Simulation summary

With rev-vdW-DF2, we obtain for W₃MoSSe₇ (space group P3m1) (+2% biaxial strain in the (0001) plane) a strain normal to the (0001) plane of -0.895 %.
Calculations on Nb₄SeTe₇ (space group Pm) with DFT (r2SCAN) (remark: doubtful: it includes the strain energy of another functional's geometry) yield a formation energy of -0.6 eV per atom.
With DFT-PBEsol, we obtain for Al7Mo (space group Pm-3) a volume of 16 Å³ per atom.
Calculations on In₃GaP₄ (space group P4̄3m) with AM05 yield a volume of 24 Å³ per atom.
Calculations on YNi4Al (space group P-6m2) (+2% biaxial strain in the (10-10) plane) with DFT (LDA) yield a density of states within about 0.2 eV of the Fermi level of 0.735 states/eV per atom.
With DFT (LDA), we obtain for orthorhombic NiGe (space group Pnma) (-0.5% uniaxial strain along [001]) a longest distance from Ge to its first shell of neighbours of 2.457 Å and a mean transverse strain of 0.160 %.
With DFT-PBE, we obtain for NbZrSi2O8 (space group I-4m2) a density of states within about 0.4 eV of the Fermi level of 0.235 states/eV per atom.
Calculations on Hg₃Bi₂S₂Cl₈ (space group C2/m) with r²SCAN+rVV10 (remark: doubtful: it includes the strain energy of another functional's geometry) yield a formation energy of -0.9 eV per atom.
With RPBE, we obtain for rocksalt BaSe (space group Fm3̄m) (+1.2% uniaxial strain along [111]) a mean electron effective mass of 0.42 electron masses.
With r²SCAN+rVV10, we obtain for Sr₃HfTi₂O₉ (space group P4/mmm) (-1.2% uniaxial strain along [001]) a mean electron effective mass of 0.67 electron masses.
Calculations on Cu₃SSe₂ (space group Cmcm) with DFT-PBE yield a lattice constant a of 3.859 Å, a lattice constant b of 6.923 Å, a lattice constant c of 17.09 Å, a density of 5.538 g/cm³ and a mean distance to the nearest neighbour of 2.327 Å.
Calculations on a free-standing 2D crystal of VNi₃Te₈ (+0.75% biaxial strain in its plane) with DFT-PBEsol yield a mean distance to the nearest neighbour of 2.551 Å, a height between the outermost atoms of 3.302 Å, a shortest distance from Ni to its first shell of neighbours of 2.517 Å and a longest distance from Ni to its first shell of neighbours of 2.576 Å.
Calculations on Ga₃P₂As (space group P3m1) with PBE+D3(BJ) yield a formation energy of -0.4 eV per atom.
Calculations on In₃Al₄P₃As₄ (space group R3m) (at 3 GPa) with DFT (r2SCAN) yield a calculated band gap of 1.2 eV.
With PET-OMAD-S (machine-learned potential), we obtain for ScAsGa₄Al₂N₈ (space group I4̄m2) (remark: without LO-TO splitting) a highest zone-center phonon frequency of 684 cm⁻¹.
Experiment gives MgSiN2 (Pna21) a smallest direct gap of 6.35 eV (film, optical transmittance). With HSE06@PBE, we obtain for beta-NaFeO2-type MgSiN₂ a calculated smallest direct gap of 5.946 eV.
With MACE-MPA-0 (machine-learned potential), we obtain for CsNaMnF₆ (space group F4̄3m) a volume of 18 Å³ per atom.
Calculations on ZrTiGe2 (space group Pmmn) with PW91 (remark: doubtful: it includes the strain energy of another functional's geometry) yield a formation energy of -0.5 eV per atom.
With DFT (r2SCAN), we obtain for Mg₄ZnO₅ (space group I4/m) a formation energy of -2.7 eV per atom.
Experiment gives NbN (P-6m2) a volume of 10.44 Å³/atom (diffraction). Calculations on WC-type NbN with LAK yield a volume of 11 Å³ per atom.
Experiment gives unstrained Li2Te (Fm-3m) a volume of 22.93 Å³/atom (diffraction). With DFT-PBE, we obtain for antifluorite Li₂Te (space group Fm3̄m) (+1.5% uniaxial strain along [001]) a volume of 23 Å³ per atom.
Calculations on L12 AuCu3 (space group Pm-3m) (+3% uniaxial strain along [001], other dimensions held) with DFT-PBEsol yield a mean distance to the nearest neighbour of 2.626 Å, a shortest distance from Au to its first shell of neighbours of 2.626 Å and a longest distance from Au to its first shell of neighbours of 2.666 Å.
With PBE+D3(BJ), we obtain for PdS₂ (space group Pbca) (-1.6% biaxial strain in the (001) plane) a longest distance from Pd to its first shell of neighbours of 2.328 Å and a strain normal to the (001) plane of 3.374 %.
Calculations on Sc₃In₂AlN₆ (space group C2/m) with PBE0 yield a calculated band gap of 3.6 eV.